Calculated properties

formula & symmetry & expt. & functional & remark & volume [Å³ per atom] \\
\hline
Cu$_2$SeTe & I-42d & - & rSCAN & - & 22 \\
CsCl-type NpAs & Pm-3m & NpAs (Fm-3m): volume = 24.67 Å³/atom (diffraction) & r2SCAN & - & 23 \\
BaSrBiAt & R3m & - & r2SCAN & - & 46 \\
Ba$_2$As & Fm-3m & Ba2As (I4/mmm): volume = 38.07 Å³/atom (diffraction) & MACE-MPA-0 (machine-learned potential) & - & 41 \\
Ga$_3$AlPAs$_2$Sb & P1 & - & PET-OMat-S (machine-learned potential) & - & 24 \\
SrCuMnSe3 & Cmcm & - & PBEsol & - & 21 \\
Al$_4$CuNiEu$_2$ & Pm & - & SevenNet-l3i5 (machine-learned potential) & - & 20 \\
WPt3 & I4/mmm & - & r2SCAN & - & 15 \\
InTi$_4$N$_2$Se & Amm2 & - & PBEsol & - & 13 \\
ScAgHfSe4 & Imma & - & PET-MAD-S 1.6 (machine-learned potential) & - & 25 \\
Ta$_3$HfC$_2$As$_2$ & P3m1 & - & PBEsol & - & 14 \\
W3RuIr2 & P4/mmm & - & PET-OMat-S (machine-learned potential) & - & 15 \\
Ba$_4$SiGeTe$_8$ & Pm & - & PBEsol & - & 36 \\
Al2SeSTe & Cc & - & WC & - & 26 \\
Al$_3$NbTi$_2$ & Cmmm & - & r2SCAN & - & 16 \\
Cs2NaLiSe2 & P-4m2 & - & PBEsol & - & 31 \\
Ta2NbRu3 & P4/mmm & - & PBEsol & - & 16 \\
Cd$_3$Hg$_2$S$_3$Te$_2$ & Cm & - & r2SCAN & - & 29 \\
Hg$_4$CdS$_2$Se$_3$ & I-4m2 & - & r2SCAN & - & 28 \\
La2BiSbO4Te2 & Amm2 & - & TM & - & 20 \\
Ag$_2$LiFrS$_2$ & C2/m & - & r2SCAN & - & 32 \\
Y2Ni2Sn & P2/m & - & PBEsol & - & 20 \\
K$_6$O$_2$Se & P-31m & - & r2SCAN & - & 32 \\
BiZn$_2$Sr$_2$AsF$_2$ & Imma & - & HSE06 & - & 21 \\
CuAg$_7$ & P4/mmm & - & r2SCAN & - & 17 \\
PbCuY & P6$_3$mc & - & PBEsol & - & 22 \\
AlInCu$_2$S$_4$ & Fmm2 & - & HSE06 & - & 20 \\
Ag$_8$Pt & I4/mmm & - & PET-OMAD-S (machine-learned potential) & - & 16 \\
NbCrSrBaO$_6$ & F-43m & - & MACE-MPA-0 (machine-learned potential) & not the ground state & 13 \\
NiSiSe & Pca2$_1$ & - & PBEsol & - & 15 \\
GaInCu$_2$Se$_4$ & I-4 & - & PET-MAD-S 1.6 (machine-learned potential) & - & 25 \\
Pb$_4$BaTe$_4$S & Immm & - & PET-OMat-S (machine-learned potential) & - & 35 \\